Simulation summary

Compound & Space group & Case & Theory & Remark & Volume per atom [Å3/atom] & experiment \\
\hline
elemental silver (Ag) & Im$\bar{3}$m & - & DFT-PBEsol & - & 16.8 & Ag (Fm-3m): volume 16.87 Å³/atom (diffraction) \\
KCr$_4$Sb$_{12}$ & Im$\bar{3}$ & - & DFT-PBE & - & 25.8 & - \\
CuPtNiAl3 & Amm2 & - & PET-OMat-S (machine-learned potential) & - & 13.4 & - \\
face-centered cubic platinum & - & - & DFT (LDA) & - & 14.9 & volume 15.08 Å³/atom (diffraction) \\
InGaTe2 & I4/mcm & +1.2% biaxial strain in the (001) plane & DFT-PBEsol & - & 29.0 & - \\
Sn$_3$Ge$_3$N$_8$ & Pm & - & DFT-PBEsol & - & 14.2 & - \\
τ-AlMn & P4/mmm & - & PET-OMat-S (machine-learned potential) & - & 13.3 & - \\
SnSi$_4$Ge$_5$ & Imm2 & - & SCAN & - & 22.6 & - \\
beta-tin(IV) nitride & - & -1.5% [0001] uniaxial strain & DFT-PBE & - & 17.0 & - \\
BAlNSb & Pmm2 & - & DFT-PBE & - & 14.9 & - \\
half-Heusler TiPtGe & - & - & PET-MAD-S 1.6+D3(BJ) (machine-learned potential) & - & 17.3 & - \\
AlIn$_2$GaAs$_4$ & P$\bar{4}$2m & -0.8% [001] uniaxial strain & DFT-r2SCAN & - & 25.4 & - \\
ZrNb2 & Fmmm & - & DFT-PBE & - & 19.6 & - \\
Zn$_2$Sn$_2$C$_3$ & R3m & - & DFT-PBE & - & 15.1 & - \\
In$_2$Ni$_3$Sn$_2$ & C2/m & - & DFT-PBE & - & 18.7 & - \\
Zn$_6$GaAl$_3$O$_{12}$ & Cm & +1% isotropic strain within the (001) plane & DFT-r2SCAN & - & 10.8 & - \\
NaH2Sb3O9 & P-1 & - & SevenNet-l3i5 (machine-learned potential) & - & 13.8 & - \\
Zn$_4$SeTe$_3$ & Pmm2 & - & r2SCAN+D3(BJ) & - & 26.5 & - \\
InGa$_2$Sb$_3$ & P6$_3$mc & - & PET-OMat-S (machine-learned potential) & - & 32.2 & - \\
Ga$_2$AsP & P2$_1$/m & - & DFT-PBE & - & 22.5 & - \\
ZrTi$_3$O$_8$ & Cm & +3% [100] uniaxial strain & PET-MAD-S 1.6+D3(BJ) (machine-learned potential) & - & 12.1 & - \\
AlB2-type scandium diboride & - & -0.5% [1$\bar{1}$00] uniaxial strain & DFT-PBE & - & 10.0 & unstrained ScB2 (P6/mmm): volume 10.08 Å³/atom (diffraction) \\
MoSSe & P$\bar{6}$m2 & +2.4% isotropic strain within the (0001) plane & GFN1-xTB (tight binding) & doubtful: it relaxed to a cell whose proportions differ from the given one's by over 8% & 19.8 & - \\
nickel diarsenide (NiAs$_2$) & Fm$\bar{3}$m & - & MACE-MPA-0 (machine-learned potential) & - & 17.1 & NiAs2 (Pnnm): volume 16.29 Å³/atom (diffraction) \\